Calculations on Mo3S2Se6W (Cm) (biaxial ε_∥ = -3%, (100) plane) with PBE+D3(BJ) yield an atomic volume of 18.3 Å³ per atom.
With DFT (LDA), we obtain for Al4Se3Te3 (P2/m) an atomic volume of 23.5 Å³ per atom.
Calculations on CdO3V (Cmcm) (initial space group Cmc21) with MACE-MPA-0 (machine-learned potential) yield an atomic volume of 17.0 Å³ per atom. As measured, CdO3V (Pnma) has a volume of 13.39 Å³/atom (diffraction).
With PET-MAD-S 1.6 (machine-learned potential), we obtain for CoGe2Ni3Si2 (Pm) an atomic volume of 12.5 Å³ per atom.
Calculations on Ge2SbGaSe5 (P3m1) with rev-vdW-DF2 yield an atomic volume of 23.5 Å³ per atom.
With DFT-PBEsol, we obtain for CaYPS (P4/mmm) (-0.8% biaxial strain in the (100) plane) an atomic volume of 21.9 Å³ per atom.
With rev-vdW-DF2, we obtain for FeTe2 (P-3m1) (remark: not the ground state) an atomic volume of 22.8 Å³ per atom. When FeTe2 (Pnnm) is measured, the volume is 21.44 Å³/atom (diffraction).
With DFT-r2SCAN, we obtain for SeSn2Te (P4/mmm) (biaxial ε_∥ = +0.75%, (100) plane) an atomic volume of 30.2 Å³ per atom.
With PET-MAD-S 1.6 (machine-learned potential), we obtain for ZrSiO4 (P2/c) (at 1.5 GPa) an atomic volume of 11.1 Å³ per atom. As measured, ZrSiO4 (I41/amd) at ambient pressure has a volume of 10.99 Å³/atom (diffraction).
Calculations on 4H-CSi (biaxial ε_∥ = +1.2%, (0001) plane) with DFT-r2SCAN yield an atomic volume of 10.6 Å³ per atom. When unstrained CSi (R3m) is measured, the volume is 10.36 Å³/atom (diffraction).
Calculations on CoF4Mg (Cmmm) with DFT-PBEsol yield an atomic volume of 11.3 Å³ per atom.
Calculations on Cd3Mg3S5Se (P3m1) with DFT-PBEsol yield an atomic volume of 24.2 Å³ per atom.
Calculations on Al3CuIn2O8 (Cm) (biaxial ε_∥ = -0.5%, (001) plane) with DFT (LDA) yield an atomic volume of 10.7 Å³ per atom.
With rev-vdW-DF2, we obtain for La2O7Ti2 (Cmc2_1) an atomic volume of 12.8 Å³ per atom. Measurements on La2O7Ti2 (P21) find a volume of 12.65 Å³/atom (diffraction).
Calculations on BiNaO2 (R-3m) (biaxial ε_∥ = +3%, (10-10) plane) with DFT-PBE yield an atomic volume of 16.3 Å³ per atom. In the lab, unstrained BiNaO2 (C2/c) shows a volume of 15.60 Å³/atom (diffraction).
Calculations on As2NaSn2 (R-3m) (+2.4% strain applied along the [1-100] axis) with DFT-PBEsol yield an atomic volume of 25.6 Å³ per atom. Measurements on unstrained As2NaSn2 (R-3m) find a volume of 25.55 Å³/atom (diffraction).
Calculations on AuCuNi4Sn2 (R-3m) (-1.5% strain applied along the [11-20] axis) with DFT (LDA) yield an atomic volume of 13.2 Å³ per atom.
Calculations on Cr4GeS8 (F-43m) with PET-OMat-S (machine-learned potential) yield an atomic volume of 16.3 Å³ per atom.
With MACE-MPA-0 (machine-learned potential), we obtain for ZrHfO4 (P4/mmm) (at 15 GPa) an atomic volume of 10.6 Å³ per atom.
Calculations on alpha-BiFeO3 (biaxial ε_∥ = +1%, (0001) plane) with MACE-MPA-0 (machine-learned potential) yield an atomic volume of 13.3 Å³ per atom. As measured, unstrained BiFeO3 (R3c) has a volume of 12.46 Å³/atom (298 K, diffraction).
Calculations on Pb8S2Se3Te3 (Pmm2) with SevenNet-l3i5 (machine-learned potential) yield an atomic volume of 31.9 Å³ per atom.
Calculations on S2W (P-3m1) with GFN1-xTB (tight binding) yield an atomic volume of 16.2 Å³ per atom. In the lab, S2W (R3m) shows a volume of 17.74 Å³/atom (diffraction).
Calculations on AsIn2P (P-4m2) with DFT (LDA) yield an atomic volume of 25.9 Å³ per atom.
Calculations on PdTi2Zn (P4/mmm) (biaxial ε_∥ = -2%, (001) plane) with PET-OMAD-S (machine-learned potential) yield an atomic volume of 15.0 Å³ per atom.
Calculations on GaInSeTe (P3m1) with PBE+D3(BJ) yield an atomic volume of 29.7 Å³ per atom.
With DFT-PBEsol, we obtain for As2GeS2Te2 (Cm) (at a pressure of 6 GPa) an atomic volume of 21.6 Å³ per atom.
Calculations on GaIn2P3 (Imm2) with DFT (LDA) yield an atomic volume of 23.1 Å³ per atom.
With EAM (force field), we obtain for FePd (Pm-3m) (remark: not the ground state) an atomic volume of 13.1 Å³ per atom.
With DFT-r2SCAN, we obtain for rocksalt CV an atomic volume of 8.9 Å³ per atom. When CV (Fm-3m) is measured, the volume is 9.14 Å³/atom (diffraction).
Calculations on Cd2LaTaN4 (I-4m2) (at 6 GPa) with PET-OMat-S (machine-learned potential) yield an atomic volume of 13.9 Å³ per atom.
Calculations on ScCuSTe (Pmm2) (-2% uniaxial strain along [001]) with DFT-PBEsol yield an atomic volume of 20.5 Å³ per atom.
With DFT-PBE, we obtain for c-HfO2 an atomic volume of 11.0 Å³ per atom. Experiment gives it a volume of 11.15 Å³/atom (diffraction).